{"compound": "monazite-type SrSeO₄", "method": "DFT-r2SCAN", "formation energy [eV/atom]": -1.86, "measured": "formation enthalpy = -1143 kJ/mol (298 K)"}
{"compound": "gamma-CuI", "space_group": "F-43m", "method": "r2SCAN+D3", "elastic constant C33 [GPa]": 58.8, "elastic constant C44 [GPa]": 22.9, "elastic constant C66 [GPa]": 22.9, "measured": "C44 = 18.2 GPa (sphalerite)"}
{"compound": "permingeatite (Cu₃SbSe₄)", "method": "vdW-DF-cx", "bulk modulus [GPa]": 66}
{"compound": "HoNiSb", "space_group": "F-43m", "method": "r2SCAN0", "lattice constant a [Å]": 6.259, "measured": "a = 6.29 Å (diffraction)"}
{"compound": "Eu₃Fe₅O₁₂ (europium iron oxide)", "space_group": "Ia-3d", "method": "PBE0", "volume [Å³/atom]": 12.2, "measured": "volume = 12.20 Å³/atom (diffraction)"}
{"compound": "GdCd₄O(BO₃)₃", "space_group": "Cm", "method": "r2SCAN+rVV10", "formation energy [eV/atom]": -2.27}
{"compound": "Zn2Mo3O8", "space_group": "P63mc", "method": "DFT-r2SCAN", "formation energy [eV/atom]": -1.98}
{"compound": "NdN", "space_group": "Fm-3m", "method": "optB86b-vdW", "volume [Å³/atom]": 16.9, "measured": "volume = 17.08 Å³/atom (diffraction)"}